Computed values

RPBE predicts that BaGa₂O₈Si₂ [#15] has an E_f of -2.40 eV per atom.

BLYP predicts that CsCl-type TlBr [Pm-3m] has an ω_max(Γ) with LO-TO splitting of 90.3 cm-1 and a LO phonon frequency at Γ of 90.3 cm-1. In experiments on TlBr (Pm-3m), the zone-centre LO phonon is 101 cm⁻¹ (infrared reflectivity oscillator fit).

rev-vdW-DF2 predicts that sillenite Bi₁₂GeO₂₀ has a unit cell dimension a of 10.196 Å. Experiment gives it a = 10.146 Å (cubic, 298 K).

HSE06+D3 predicts that cubic BH₄Rb [#216] has a bulk modulus B of 16 GPa. When BH4Rb (Fm-3m) is measured, the bulk modulus is 14.5 GPa.

r²SCAN+D4, under hydrostatic pressure gives ClFeO [#59] a bulk modulus B of 27 GPa. Experiment gives it a bulk modulus of 45 GPa (ClFeO type, 6 K, XRD equation of state).

optB88-vdW predicts that NaCl-type SYb (remark: the same as without the splitting, since it is a metal in optB88-vdW) has an ω_max(Γ) with LO-TO splitting of 222 cm-1. Measurements on it find a zone-centre LO phonon of 276 cm⁻¹ (77 K, IR).

optB86b-vdW gives In₆S₇ [#11] a unit cell dimension a of 9.144 Å, a b lattice parameter of 3.907 Å, a unit-cell edge length c of 17.206 Å and a unit cell parameter beta of 101.78 deg. As measured, it has a = 9.09, b = 3.887 Å (crystal structure determination, on the paper's own axes).

DFT-r2SCAN predicts that wurtzite CdS [P63mc] (remark: without LO-TO splitting) has a maximum zone-center phonon frequency (no LO-TO splitting) of 295 cm-1. In experiments on CdS (F-43m), the highest zone-centre phonon is 246 cm⁻¹ (film, 4.1 nm, 100 K, in situ resonant Raman).

r²SCAN+D3 predicts that 1T-NiTe₂ has a longitudinal sound velocity of 3.49 km/s, a transverse elastic wave velocity of 1.92 km/s and a T_Debye of 215 K.

rev-vdW-DF2 predicts that α-BiB3O6 [C2] has a unit cell dimension a of 7.205 Å, a b lattice parameter of 4.945 Å, a unit-cell edge length c of 6.549 Å and a unit cell parameter beta of 104.88 deg. As measured, it has a = 7.12, b = 4.995, c = 6.508 Å (four-circle X-ray diffraction, on the paper's own axes).

rev-vdW-DF2 predicts that Mg3Al2Si3O12 [Ia-3d] has a bulk modulus B of 163 GPa. Experiment gives it a bulk modulus of 172.8 GPa (pyrope, garnet, single crystal, 298 K, adiabatic).

PBE0 gives hexagonal CrSi₂ a computed band gap of 2.07 eV. When it is measured, the band gap is 0.35 eV (C40, single crystal).

DFT-PBEsol predicts that PrAlO3 [R-3c] has an E_f of -3.33 eV per atom.

RPA predicts that heazlewoodite (Ni₃S₂) (using the r²SCAN-relaxed structure) has a crystal cohesive energy of 3.99 eV per atom. In experiments on it, the cohesive energy is 4.3 eV per atom.

r²SCAN0 predicts that pyrite-type NiSe₂ [#205] (remark: in its own antiferromagnetic order) has a net magnetic moment μ of 0.00 μB/atom.

vdW-DF2 predicts that alpha-Fe₂O₃ [#167] has a bulk modulus B of 153 GPa. In the lab, it shows a bulk modulus of 222 GPa (haematite, 298 K, with K' = 4.53).

rVV10 gives RDP (H₂O₄PRb) [#122] an average volume per atom of 13.0 Å³/atom. As measured, H2O4PRb (Fdd2) has a volume of 13.04 Å³/atom (diffraction).

PBE+D3 gives dolomite CaMg(CO3)2 [R-3] a static k value of 7.9. As measured, it has a static permittivity of 6.8 (dolomite, mean value for natural mineral).

vdW-DF-cx predicts that fluorapatite (Ca₅FO₁₂P₃) has an average volume per atom of 12.4 Å³/atom. Experimentally, it has a volume of 12.50 Å³/atom (diffraction).

SCAN predicts that alpha-MoSi₂ has an isotropic modulus of rigidity of 190 GPa, an orientation-averaged Young's modulus of 441 GPa, an isotropic transverse contraction ratio of 0.164, an elastic tensor component C11 of 426 GPa, an elastic tensor component C12 of 111 GPa and an elastic tensor component C13 of 92.9 GPa. In the lab, it shows a shear modulus of 164.8 GPa (tetragonal, about 95% dense, 5.991 g/cc), a Young's modulus of 407 GPa (ceramic, 5% porosity), a Poisson's ratio of 0.167 (tetragonal, sample density 6.041 g/cm3, about 97% dense), a C11 of 410 GPa (C11b, single crystal, 0 K values), a C12 of 115 GPa (C11b, single crystal, 0 K values) and a C13 of 83.8 GPa.

DFT-PBE gives Hg₃Te₄Tl₂ [#15] an E_f of -0.20 eV per atom.

DFT (LDA) gives orthorhombic Ag₈S₆Si (remark: it relaxed far from the starting structure) a unit cell dimension a of 14.620 Å, a b lattice parameter of 7.229 Å and a unit-cell edge length c of 10.299 Å. Experimentally, it has a = 15.058, b = 7.436, c = 10.541 Å (298 K, powder XRD, on the paper's own axes).

rVV10 gives 1T-Se₂V a spin moment per V atom of 0.80 μ_B.

optB86b-vdW gives CsCl-type TmCd [Pm-3m] an elastic tensor component C33 of 86.0 GPa, an elastic tensor component C44 of 48.6 GPa and an elastic tensor component C66 of 48.6 GPa.